formula; symmetry; case; functional; remark; result; measured
MoSe4Ti; P-6m2; -; DFT (LDA); doubtful; electronic density of states near the Fermi level (within about 0.2 eV) 0.234 states/eV per atom; -
Ir5NiTa2Ti2; P4mm; -; DFT (LDA); -; electronic density of states near the Fermi level (within about 0.2 eV) 0.898 states/eV per atom; -
hafnium zirconate (HfZrO4); Cmmm; -; DFT (LDA); -; calculated band-gap energy 3.51 eV; -
Hg2S3SeZn2; Pmm2; [100] axis strained uniaxially by +0.8%; HSE06@PBE; -; calculated minimum direct energy gap 1.168 eV; -
Cr3P; I-4; biaxially strained by +1% in the (001) plane; DFT-PBE; doubtful; "lattice parameter a 9.180 Å; c 4.454 Å; ρ_calc 6.618 g/cm3; average distance from each atom to its closest neighbor 2.312 Å; shortest Cr–neighbor distance in the first coordination shell 2.303 Å; distance from Cr to its farthest first-shell neighbor 2.904 Å"; "unstrained Cr3P (I-4): a = 9.186, c = 4.557 Å (powder X-ray diffraction); unstrained Cr3P (tetragonal, I-4): density = 6.1 g/cm³"
Fe6GeSi; P4/mmm; biaxially strained by +2% in the (001) plane; PW91; -; calculated band-gap energy 0.00 eV; -
CsCl-type GaIr; Pm-3m; -; DFT-PBEsol; doubtful: differences from other cells or methods may come from unequal k-meshes, smearings or other settings; "longitudinal acoustic velocity (polycrystalline average) 4.501 km/s; shear sound speed (polycrystalline) 1.808 km/s; Debye temperature (elastic) 253.8 K"; -
HfO8Zr3; P-4m2; biaxially strained by +2.25% in the (100) plane; DFT-PBEsol; -; volume per atom 11.3 Å3/atom; -